First-principles data

LaAgSb2 (space group P4/nmm); r2SCAN+D4; heat of formation -0.86 eV atom⁻¹
CsBi3Se5 (space group Pnma, No. 62); revPBE; heat of formation -0.56 eV atom⁻¹
zero-dimensional perovskite Cs4PbBr6 (space group R-3c), on the r2SCAN+rVV10 structure; r2SCAN0; theoretical band-gap energy 5.66 eV [experiment: optical gap = 3.94 eV (single crystal, 295 K, optical absorption)]
α-quartz-type GaAsO4; r2SCAN0; B0 37 GPa
NaCl-type LiI; revPBE+D3; total (electronic + ionic) dielectric constant 11.6 [experiment: static permittivity = 16.85]
MoSi2-type OsAl2; r2SCAN0; heat of formation -0.85 eV atom⁻¹
CrF2 (space group P21/c, No. 14); optB88-vdW; volume 13.2 Å^3/atom [experiment: volume = 12.96 Å³/atom (diffraction)]
FeOCl (space group Pmmn, No. 59); BEEF-vdW; B0 36 GPa [experiment: bulk modulus = 45 GPa (FeOCl type, 6 K, XRD equation of state)]
cubic VO; HSE06+D3; spin magnetic moment of V 2.11 μB
Cs2Hg3I8 (space group Cm, No. 8); revPBE+D3 (remark: it relaxed far from the starting structure); volume 44.5 Å^3/atom [experiment: volume = 45.23 Å³/atom (294 K, diffraction)]
hematite (Fe2O3); r2SCAN0; heat of formation -2.06 eV atom⁻¹ [experiment: formation enthalpy = -824.4 kJ/mol (hematite, 298 K)]
rhombohedral B4C; PBE0 (remark: of the electrons alone, at long wavelengths); real part of the refractive index 2.68; Δn 0.252 [experiment: refractive index = 3.231 (trigonal, at 589 nm)]
alpha-CdSO4; r2SCANh; heat of formation -1.55 eV atom⁻¹ [experiment: formation enthalpy = -1.61 eV/atom (orthorhombic, 298 K)]
BaTe4O9 (space group C2/c, No. 15); BLYP (remark: of the electrons alone, at long wavelengths); real part of the refractive index 2.02; Δn 0.245
perovskite KCoF3; revPBE+D3; electronic part of the relative permittivity (εel) 2.92 [experiment: electronic permittivity = 2.25 (cubic perovskite)]
filled skutterudite CaFe4Sb12; LDA; heat of formation -0.21 eV atom⁻¹
NaCl-type YSb; PBE+D3; B0 66 GPa [experiment: bulk modulus = 58 GPa]
wurtzite MgTe (space group P63mc); GGA-PBEsol; heat of formation -0.83 eV atom⁻¹ [experiment: formation enthalpy = -208 kJ/mol (wurtzite (B4), 298 K)]
ferrosilite (FeSiO3) (space group Pbca, No. 61); HSE06+D3 (remark: D3 may have made this false); spin magnetic moment of Fe 3.47 μB
δ-NbN; vdW-DF2; volume 11.6 Å^3/atom [experiment: volume = 10.52 Å³/atom (diffraction)]
fluorite CeO2; rev-vdW-DF2 (remark: without LO-TO splitting); top zone-centre optical mode 429 cm⁻¹ [experiment: highest zone-centre phonon = 465 cm⁻¹ (fluorite)]
Ba2SmInTe5 (space group Cmc21, No. 36); HSE06; volume 37.3 Å^3/atom [experiment: volume = 35.76 Å³/atom (153 K, diffraction)]
monoclinic B2S3; PET-OMat (a learned potential that was trained on PBE), at its own relaxed structure and not DFT's; volume 27.6 Å^3/atom [experiment: volume = 20.04 Å³/atom (diffraction)]
Mg2Pb (space group Fm-3m); BEEF-vdW; longitudinal sound velocity 3.49 km/s; transverse sound speed cT 2.07 km/s; θ_Debye 222 K [experiment: Debye temperature = 275 K (from elastic constants, from measured elastic constants)]
OsTe2 (space group Pa-3); r2SCAN0; theoretical band-gap energy 1.40 eV
defect chalcopyrite HgIn2Te4; optB86b-vdW; lattice constant a 6.291 Å; unit-cell edge length c 12.503 Å [experiment: a = 6.186, c = 12.37 Å (defect chalcopyrite, 298 K, structure assignment marked uncertain)]
Na2CdGe2Se6 (space group Cc, No. 9), based on the r²SCAN-rVV10 crystal structure; G0W0@r2SCAN, plus r2SCAN's shift by spin-orbit coupling; theoretical band-gap energy 2.96 eV
Ba2YInSe5 (space group Cmc21, No. 36), based on the r²SCAN-rVV10 crystal structure; r2SCANh; theoretical minimum direct band gap 2.13 eV [experiment: band gap = 2.31 eV (powder, diffuse reflectance)]
trirutile CoSb2O6; MS2; volume 11.4 Å^3/atom [experiment: volume = 11.14 Å³/atom (diffraction)]
CaTiSiO5 (space group C2/c, No. 15); HSE06+D3; lattice constant a 6.505 Å; unit-cell edge length b 8.631 Å; unit-cell edge length c 6.967 Å; lattice parameter β 113.64 °
Sr2SnSe5 (space group P21212, No. 18); HSE06; volume 27.7 Å^3/atom [experiment: volume = 26.77 Å³/atom (293 K, diffraction)]
Yb (space group Fm-3m); HSE06+D3; lattice constant a 5.330 Å [experiment: a = 5.46 Å (fcc, 298 K)]